First-principles data

Al3GaN4 (space group No. 8), in the unit cell of InAl3N4 by DFT-PBE => calculated energy gap 2.70 eV [experiment: Al0.75Ga0.25N (alloy, wurtzite, P63mc): band gap 5.25 eV (film, 300 K, deep-UV photoluminescence)]
Zn2Mn3Cr3C2 (space group No. 99) by MACE-MPA-0 (machine-learned potential) => single-crystal elastic constant C44 79.09 GPa
HfZrBa2O6 (space group No. 225) by DFT-PBEsol => Poisson's ratio (Voigt–Reuss–Hill average) 0.244, polycrystalline longitudinal sound velocity 6.474 km s⁻¹, shear sound speed (polycrystalline) 3.769 km s⁻¹, Debye temperature from elastic constants 510.2 K
Co2OF2 (space group No. 12) by DFT-r2SCAN => magnetic moment 1.20 μB/atom
Au2SiP2 (space group No. 63), at 4.5 GPa by DFT-PBE => electronic density of states near the Fermi level (within about 0.2 eV) 0.332 states/eV per atom
zinc-blende GaP (space group No. 216) by DFT-PBE => volume per atom 21.3 Å³/atom [experiment: volume 20.24 Å³/atom (diffraction)]
Nb3Ta3C2N4 (space group No. 164) by DFT-PBEsol => unit-cell parameter a 3.114 angstrom, lattice constant c 15.27 angstrom, mass per unit volume 11.67 g cm⁻³, average nearest-neighbor distance ⟨d_NN⟩ 2.180 angstrom
Pd5PtFe2 (space group No. 123) by DFT-PBEsol => formation energy per atom -0.10 eV atom⁻¹
TiW2GeSi5 (space group No. 107), (001) biaxial strain, ε = +3% by PET-MAD-S 1.6 (machine-learned potential) => volume per atom 14.4 Å³/atom
GaInAs2 (space group No. 8) by DFT (LDA) (remark: doubtful) => Voigt–Reuss–Hill shear modulus 33.97 GPa, modulus of elasticity (Hill average) 86.85 GPa, Poisson's ratio (Voigt–Reuss–Hill average) 0.278, calculated Vickers hardness (empirical relation) 5.129 GPa, polycrystalline longitudinal sound velocity 4.447 km s⁻¹, shear sound speed (polycrystalline) 2.464 km s⁻¹
Li3OCl (space group Pm-3m), +2.25% biaxial strain in the (111) plane, other dimensions held by DFT-PBEsol (remark: without LO-TO splitting) => highest phonon wavenumber at q = 0 (without LO–TO splitting) 521 cm^-1
L12 FeNi3 (space group No. 221) by DFT-PBE => K_0 197 GPa
Sn2LaLiO6 (space group No. 25) by PBE+D3(BJ) (remark: doubtful) => harmonic average of the effective mass of holes over crystal directions 1.839 m₀
AlBa3As3 (space group No. 64) by DFT-PBE => harmonic average of the effective mass of holes over crystal directions 0.677 m₀
Al2SbAs (space group No. 115) by GW (G0W0@LDA) => calculated energy gap 1.05 eV
CuSc2GeN4 (space group No. 187) by DFT (LDA) => electronic density of states near the Fermi level (within about 0.2 eV) 0.442 states/eV per atom
AlIn2As3 (space group No. 119) by DFT-PBEsol => single-crystal elastic constant C33 85.46 GPa, single-crystal elastic constant C44 39.62 GPa, Poisson's ratio (Voigt–Reuss–Hill average) 0.287, calculated Vickers hardness (empirical relation) 4.562 GPa, polycrystalline longitudinal sound velocity 4.468 km s⁻¹, shear sound speed (polycrystalline) 2.443 km s⁻¹
Rh2O3(II)-type In2O3 by DFT-PBE => formation energy per atom -1.48 eV atom⁻¹ [experiment: In2O3 (Ia-3): formation enthalpy -925.27 kJ/mol (298 K)]
NiNaO2 (space group No. 63), spins antiparallel between neighbouring (010) planes by DFT-PBEsol (remark: doubtful: the average over energy may be far from the value at the Fermi level itself, and can even change the other way) => electronic density of states near the Fermi level (within about 0.4 eV) 0.387 states/eV per atom
Mg14LiSbO16 (space group No. 123) by mBJ => calculated lowest direct band-gap energy E_dir 2.006 eV
Li2TaNbO6 (space group R-3), at 5 GPa by DFT-PBE => unit-cell parameter a 5.147 angstrom, lattice constant c 13.74 angstrom, mass per unit volume 6.065 g cm⁻³, average nearest-neighbor distance ⟨d_NN⟩ 1.965 angstrom, distance from oxygen to the closest atom in its first coordination shell 1.960 angstrom, maximum distance from O to its first-shell neighbors 1.988 angstrom
FePtCo (space group No. 156) by PET-OMat-S (machine-learned potential) => single-crystal elastic constant C11 281.6 GPa, single-crystal elastic constant C12 115.1 GPa, single-crystal elastic constant C13 131.2 GPa, single-crystal elastic constant C33 318.4 GPa, single-crystal elastic constant C44 6.69 GPa
MoCaBa2O6 (space group No. 225) by DFT-PBE => volume per atom 15.1 Å³/atom [experiment: volume 14.71 Å³/atom (diffraction)]
GeInSbS4 (space group No. 119) by PBE+SOC (remark: doubtful) => electronic density of states near the Fermi level (within about 0.2 eV) 0.090 states/eV per atom